First-principles data

TaPt₂Pd [Pmmn], (001) biaxial strain, ε = -0.8%
functional: SevenNet-l3i5 (machine-learned potential)
mean atomic volume: 15.8 Å3/atom

Zn4S3Te [R3m], at 6 GPa
functional: PET-MAD-S 1.6 (machine-learned potential)
mean atomic volume: 20.1 Å3/atom

AuCuAs2O2Se2 [P-4m2]
functional: DFT (r2SCAN)
mean atomic volume: 15.6 Å3/atom

ZrMo2Se4Te2 [Cm], +1.5% biaxial strain in the (010) plane
functional: r2SCAN+rVV10
mean atomic volume: 24.3 Å3/atom

Fe₄Pt₄Ni [I4/mmm]
functional: hybrid DFT (HSE06)
mean atomic volume: 13.9 Å3/atom

TiTa₂W₅ [Pm]
functional: HSE03
mean atomic volume: 16.3 Å3/atom

TiW₂Mo₄Al [R3̄m], R3̄m ordered phase, 100% dissimilar pairs
functional: PET-OMat-S (machine-learned potential)
mean atomic volume: 15.7 Å3/atom

chalcopyrite magnesium germanium arsenide
functional: DFT (PBEsol)
mean atomic volume: 24.7 Å3/atom

RuPt₂AgCu₄ [R3̄m]
functional: MACE-MPA-0 (machine-learned potential)
mean atomic volume: 13.9 Å3/atom

HfZrCo2Pt2Zn2 [P-4m2]
functional: DFT (PBEsol)
mean atomic volume: 14.8 Å3/atom

SnPt₂Se₆ [C2/m]
functional: PET-MAD-S 1.6+D3(BJ) (machine-learned potential)
mean atomic volume: 23.4 Å3/atom

vanadium monoselenide [P6₃/mmc]
functional: SevenNet-l3i5 (machine-learned potential)
remark: not the ground state
mean atomic volume: 17.8 Å3/atom
measured: volume 16.59 Å³/atom (diffraction)